CaSnSiO5 (space group C2/c, #15) by r2SCAN+rVV10 => average volume per atom 12.1 Å3/atom; vs expt.: volume 12.16 Å³/atom (diffraction)
KLuMgSe3 (space group Cmcm) by hybrid DFT (HSE06) => calculated direct band gap 3.44 eV, calculated Eg (with SOC) 3.26 eV
Be2Ge2AsP3 (space group C2), (001) surface by r2SCAN+rVV10 => E_surf 1.26 J/m2
(10-1)-oriented RbSb2Se4 surface (space group P-1, #2) by r2SCAN+rVV10 => IP 4.19 eV
Ba3Ga2N4 (space group Pnna, #52) by DFT (r2SCAN) => incompressibility 80 GPa
Fe9O10 (space group P-1, #2) by r2SCAN+U => average volume per atom 10.4 Å3/atom
KNdTe4 (space group P4/nbm) by r2SCAN+rVV10 => incompressibility 30 GPa
Co2Ni6Cu3 (space group R-3m) by DFT (r2SCAN) => square root of the Fermi-surface average of v_F² 4.72 10⁵ m/s, plasma frequency along the a axis 7.01 eV, ωp,b 7.01 eV, plasma frequency ωp along c 5.05 eV
rhombohedral LiNbO3 (space group R3c, #161) by QSGW with the vertex => quasiparticle band gap from QSGW including vertex corrections 6.14 eV, vertex-corrected QSGW direct band gap 6.19 eV; vs expt.: band gap 4.0 eV (approximate value), smallest direct gap 3.9 eV (single crystal, 298 K, direct transition)
KSbO3 (space group Fd-3m, #227) by G0W0 from r2SCAN (with r2SCAN's spin-orbit coupling added) => calculated spin-orbit-corrected G0W0 minimum direct gap 4.32 eV, calculated minimum direct gap minus fundamental gap from G0W0 with spin-orbit coupling 0.29 eV
Sb3O4F (space group P2/c, #13) by hybrid DFT (HSE06) => calculated energy gap 3.58 eV
ilmenite-type MnSnO3 by hybrid DFT (HSE06) => calculated direct band gap 2.61 eV, density 6.12 g/cc, formation energy with respect to competing phases 8 meV per atom